First-principles data

the RPA on formation and cohesion (on r2SCAN's orbitals) gives ilmenite-type cadmium metagermanate a cohesive energy by the RPA of 4.12 eV per atom and a formation energy by the RPA of -1.67 eV per atom.
the RPA on formation and cohesion (on r2SCAN's orbitals) predicts that Fe13Ir3 in P4/mmm has a cohesive energy by the RPA of 4.86 eV per atom and a formation energy by the RPA of -0.074 eV per atom.
the RPA on formation and cohesion (on r2SCAN's orbitals) gives MgSiAsP in I2_12_12_1 a cohesive energy by the RPA of 3.47 eV per atom.
As measured, RuS2 (Pa-3) has a cohesive energy of 4.87 eV per atom (heats of formation) and a formation enthalpy of -206 kJ/mol. the RPA on formation and cohesion (on r2SCAN's orbitals) predicts that pyrite-type RuS2 in Pa-3 has a cohesive energy by the RPA of 4.68 eV per atom and a formation energy by the RPA of -0.66 eV per atom.